DFT results

crystal & symmetry & case & experimental value & theory & volume [Å³/atom] \\
\hline
InCrO3 & R3c & +1% biaxial strain in the (10-10) plane & - & DFT (PBE) & 11.4 \\
BeIBr & No. 46 & - & - & r2SCAN+D3(BJ) & 31.0 \\
orthorhombic barium titanium oxide & - & biaxially strained by -1% in the (010) plane & unstrained BaTiO3 (Amm2): volume 12.85 Å³/atom (diffraction) & DFT (PBE) & 13.5 \\
Ga$_2$InN$_3$ & No. 156 & - & - & GFN1-xTB (tight binding) & 14.2 \\
WZrSiN & No. 160 & - & - & CHGNet 0.3.0 (machine-learned potential) & 14.1 \\
InTl3C3 & P-6m2 & - & - & PET-MAD-S 1.6 (machine-learned potential) & 20.0 \\
SnGeSi & No. 156 & uniaxial strain ∥ [0001]: -1.2% & - & optB88-vdW & 26.6 \\
Ni$_6$FeMn & No. 123 & biaxially strained by +1.5% in the (001) plane & - & DFT (PBE) & 11.4 \\